Crystal & Symmetry & System & Functional & Remark & Result & experiment \\
\hline
IrPt & P4/mmm, #123 & - & DFT-PBE & - & density of states within about 0.4 eV of the Fermi energy 1.287 states/eV per atom & - \\
VTaSe$_{4}$ & P$\bar{6}$m2, #187 & under -0.8% of biaxial strain in the (0001) plane & PBE+D3(BJ) & - & density of states within about 0.4 eV of the Fermi energy 0.568 states/eV per atom; spin polarization P close to the Fermi level -13.83 %; highest spin moment of any atom 0.813 μ_B & - \\
Pt$_{2}$Al$_{3}$ & P$\bar{3}$m1, #164 & - & PW91 & - & density of states within about 0.4 eV of the Fermi energy 0.191 states/eV per atom & - \\
dyscrasite (Ag$_{3}$Sb) & Pmm2, #25 & - & DFT-r2SCAN & - & density of states within about 0.4 eV of the Fermi energy 0.287 states/eV per atom & - \\
Mn$_{3}$Ni$_{2}$Si & Fd$\bar{3}$m, #227 & neutral Ni vacancy defect, 24-atom cell & DFT-PBEsol & - & density of states within about 0.4 eV of the Fermi energy 0.831 states/eV per atom; spin polarization P close to the Fermi level -23.26 %; net spin magnetisation per cell 41.92 μ_B; highest spin moment of any atom 3.239 μ_B & - \\
B20 NiSi & P213 & Au substituting for Ni, 12.5% Au & DFT-PBEsol & - & density of states within about 0.4 eV of the Fermi energy 0.415 states/eV per atom & - \\
rock-salt SnAs & Fm-3m & - & WC & - & density of states within about 0.4 eV of the Fermi energy 0.381 states/eV per atom & - \\
rocksalt ZrN & Fm$\bar{3}$m, #225 & neutral B at an interstitial site, 32-atom cell & vdW-DF-cx & - & density of states within about 0.4 eV of the Fermi energy 0.292 states/eV per atom & - \\
CuIn2Al3O8 & P1 & - & DFT-PBE & doubtful & density of states within about 0.4 eV of the Fermi energy 0.111 states/eV per atom; spin polarization P close to the Fermi level -22.66 % & - \\
Ti$_{2}$TaNbAl$_{12}$ & Pmmm, #47 & neutral Al vacancy defect (site 6 of 6), 32-atom cell & r²SCAN+rVV10 & - & density of states within about 0.4 eV of the Fermi energy 0.421 states/eV per atom & - \\
GeSn4 & C2/m & Al substituting for Sn (site 3 of 4), 1 in 24 & DFT-r2SCAN & - & density of states within about 0.4 eV of the Fermi energy 0.124 states/eV per atom & - \\
W$_{2}$C & P$\bar{3}$1m, #162 & F substitutional on C (site 1 of 2), 1 in 9 & WC & - & density of states within about 0.4 eV of the Fermi energy 0.598 states/eV per atom & - \\
MnB2 & P6/mmm & - & DFT-PBE & - & density of states within about 0.4 eV of the Fermi energy 0.256 states/eV per atom; highest spin moment of any atom 2.245 μ_B & ordered moment 2.6 μB (for Mn, by neutron diffraction) \\
TaMo$_{3}$S$_{8}$ & P$\bar{6}$m2, #187 & Cl substitutional on S (site 3 of 4), 1 in 24 & GFN1-xTB (tight binding) & doubtful: it relaxed to a cell whose proportions differ from the given one's by over 8% & density of states within about 0.4 eV of the Fermi energy 0.330 states/eV per atom & - \\
Cu & Fm$\bar{3}$m, #225 & - & DFT-r2SCAN & - & density of states within about 0.4 eV of the Fermi energy 0.321 states/eV per atom & - \\
RuRhAl$_{2}$ & Pm, #6 & neutral Al vacancy defect (site 6 of 6), 24-atom cell & DFT-PBE & doubtful & density of states within about 0.4 eV of the Fermi energy 0.589 states/eV per atom & - \\